LaNb3O9 [C2/m, #12]
functional: r2SCAN
formation energy: -3.12 eV per atom

NaBa31Ti7PN32 [P1, #1]
functional: r2SCANh
formation energy: -0.99 eV per atom

CdTi4(AsO4)6 [R-3, #148]
functional: r2SCAN
formation energy: -2.02 eV per atom

AgZn2AlTe4 [I-4, #82]
functional: HSE06+D3
formation energy: -0.45 eV per atom

Sn14Te13S [R3, #146]
functional: HSEsol
formation energy: -0.28 eV per atom

Sr3Mg4ON4 [C2/m, #12]
functional: r2SCAN
formation energy: -1.19 eV per atom

Cu2Al2Si3P4Se4 [P-4]
functional: HSEsol
formation energy: -0.52 eV per atom

CsPtGa4Ge2 [P4/mmm]
functional: r2SCAN+rVV10
formation energy: -0.31 eV per atom

GdFeSb17As5S36 [P1]
functional: r2SCAN+rVV10
formation energy: -0.35 eV per atom

La16Au24Al7I [Cm]
functional: r2SCAN
formation energy: -0.87 eV per atom

BaPtAuSb2 [P21/m, #11]
functional: r2SCAN+rVV10
formation energy: -0.83 eV per atom

Th4Mg3Si2 [Amm2, #38]
functional: r2SCAN
formation energy: -0.20 eV per atom

cadmium(II) selenide (CdSe) [P63/mmc, #194]
functional: r2SCAN+rVV10
formation energy: -0.64 eV per atom
observed: CdSe (P63mc): formation enthalpy = -140 kJ/mol (298 K, thermochemical tables)

CuVS3 [C2221, #20]
functional: r2SCAN
formation energy: -0.67 eV per atom

Mg32PtV7O40 [P2/m]
functional: r2SCAN+U
formation energy: -2.78 eV per atom

SrCaBe2O4 [I-4, #82]
functional: r2SCAN+rVV10
formation energy: -2.90 eV per atom

NiGa32As32 [R3m, #160]
functional: r2SCAN
formation energy: -0.42 eV per atom

NiZr4Te8 [P-3m1, #164]
functional: r2SCAN
formation energy: -0.93 eV per atom

thallium(III) oxychloride (TlOCl) [Pmmn, #59]
functional: optB86b-vdW
formation energy: -0.80 eV per atom

V4Au2C2N [P-3m1, #164]
functional: r2SCAN
formation energy: -0.63 eV per atom

MgTi2N3 [C2/m, #12]
functional: r2SCAN
formation energy: -1.71 eV per atom

Li2HfTiAl4 [P4/mmm, #123]
functional: r2SCAN
formation energy: -0.29 eV per atom

CaY14HfON15 [P4mm, #99]
functional: r2SCAN+rVV10
formation energy: -2.10 eV per atom

IrSbS3 [Pnma, #62]
functional: r2SCAN+rVV10
formation energy: -0.46 eV per atom

CaLaPd6B [F-43m, #216]
functional: r2SCAN
formation energy: -0.75 eV per atom

CmC6 [Cmcm, #63]
functional: r2SCAN
formation energy: -0.02 eV per atom

Zr2N2Te [C2/c, #15]
functional: r2SCAN+rVV10
formation energy: -1.68 eV per atom

Tc3Si [Immm, #71]
functional: r2SCAN
formation energy: -0.29 eV per atom

orthorhombic strontium tin oxide [Pnma, #62]
functional: r2SCAN
formation energy: -2.48 eV per atom

Ge8Se7S [Cc, #9]
functional: optB86b-vdW
formation energy: -0.23 eV per atom

pyrochlore yttrium dititanate
functional: r2SCAN
formation energy: -3.65 eV per atom
observed: formation enthalpy = -3870 kJ/mol (powder, 298.15 K, oxide melt solution calorimetry)

RbK2Y3Pt12 [P-3m1]
functional: r2SCAN
formation energy: -0.77 eV per atom